First-principles data

Compound & Space group & Case & Theory & Volume [Å³ per atom] & measured \\
\hline
indium iodide InI & Cmcm & - & rev-vdW-DF2 & 37.0 & volume 37.20 Å³/atom (diffraction) \\
TaNbCN & P4/mmm & +3% uniaxial strain along [001] & PET-OMAD-S (machine-learned potential) & 10.9 & - \\
Ni5Ge3 & C2/c & at 10 GPa & PET-OMAD-S (machine-learned potential) & 11.4 & - \\
GeSnS$_3$Se & P3m1 & (0001) biaxial strain, ε = -4.5% & DFT-LDA & 19.8 & - \\
ordered Ge$_{0.5}$Sn$_{2.5}$N$_4$ & Pm & (001) biaxial strain, ε = +1% & DFT (PBE) & 16.4 & - \\
Ir-Ni-Cu compound IrNi$_2$Cu & Pmmm & - & DFT (PBE) & 12.2 & - \\
In$_2$NP & Pmn2$_1$ & - & DFT (PBE) & 20.7 & - \\
Hf$_3$SiO$_8$ & Cmmm & - & DFT (PBEsol) & 9.9 & - \\
Pb2SeTe & C2/m & P2/m order with 50% unlike pairs & DFT (PBEsol) & 30.6 & - \\
HfZr2TiO8 & I-4 & +2% biaxial strain in the (001) plane & r2SCAN meta-GGA & 11.3 & - \\
ordered Sc$_{0.8}$In$_{0.2}$N & R$\bar{3}$m & (0001) biaxial strain, ε = -0.8% & DFT (PBEsol) & 11.3 & - \\
In3AlP2Sb2 & R3m & -0.5% uniaxial strain along [11-20] & DFT (PBEsol) & 28.4 & - \\
lead oxide Pb$_2$O$_3$ & Cmcm & uniaxial strain ε = +2% along [100] & PET-MAD-S 1.6 (machine-learned potential) & 15.5 & unstrained Pb2O3 (P21/c): volume 15.28 Å³/atom (diffraction) \\
CuAu-I Ga$_{0.5}$Al$_{0.5}$As & - & - & WC & 23.0 & - \\
ZrRuGe2Si2 & C2 & -3% uniaxial strain along [010] & MACE-MPA-0 (machine-learned potential) & 15.5 & - \\
Ir-Rh-Pt compound IrRhPt$_6$ & P$\bar{6}$m2 & (0001) biaxial strain, ε = -1.2% & r2SCAN meta-GGA & 14.9 & - \\
ordered Sn$_{0.125}$Si$_{0.375}$Ge$_{0.5}$ & P$\bar{4}$m2 & - & PW91 & 23.9 & - \\
LaCuOSe & P4/nmm & - & r2SCAN meta-GGA & 18.1 & volume 18.19 Å³/atom (diffraction) \\
indium hydride InH$_3$ & P$\bar{3}$m1 & at 12 GPa & DFT (PBEsol) & 9.2 & - \\
niobium selenide Nb$_2$Se$_5$ & I4/mmm & at 6 GPa & CHGNet 0.3.0 (machine-learned potential) & 26.3 & - \\
tungsten selenide WSe$_3$ & P6/mmm & at 8 GPa & SCAN & 28.6 & - \\
Al3PAsSb & P3m1 & - & PET-OMat-S (machine-learned potential) & 24.7 & - \\
Cs$_2$Pb$_2$ClBr$_5$ & Fmm2 & (010) biaxial strain, ε = -2.4% & DFT-LDA & 34.7 & - \\
HgZn$_3$S$_3$Te & Cm & uniaxial strain ε = -1.5% along [001] & r2SCAN meta-GGA & 23.0 & - \\
ordered Ca$_{0.25}$Sr$_{0.75}$ & Pm$\bar{3}$m & - & r2SCAN meta-GGA & 53.1 & - \\
wurtzite MgO & - & (11$\bar{2}$0) biaxial strain, ε = +3% & DFT (PBE) & 12.6 & unstrained MgO (Fm-3m): volume 9.34 Å³/atom (diffraction) \\
Mn2FeCo & Immm & +2.4% biaxial strain in the (001) plane & MEAM (force field) & 12.1 & - \\
lanthanum cobalt iridium oxide La$_2$CoIrO$_6$ & P2$_1$/c & - & PBE+U & 12.8 & - \\
tantalum tungsten oxide TaWO$_4$ & P$\bar{4}$2$_1$m & uniaxial strain ε = -1.5% along [100] & PET-OMat-S (machine-learned potential) & 12.5 & - \\
lithium cobalt fluoride Li$_2$Co$_3$F$_8$ & R$\bar{3}$m & at 2 GPa & rev-vdW-DF2 & 11.0 & - \\
Ru-Cu-Al compound Ru$_5$Cu$_2$Al$_7$ & P4/mmm & - & DFT (PBEsol) & 13.1 & - \\
GeS & Fm-3m & - & r²SCAN+rVV10 & 19.4 & GeS (Pnma): volume 20.48 Å³/atom (diffraction) \\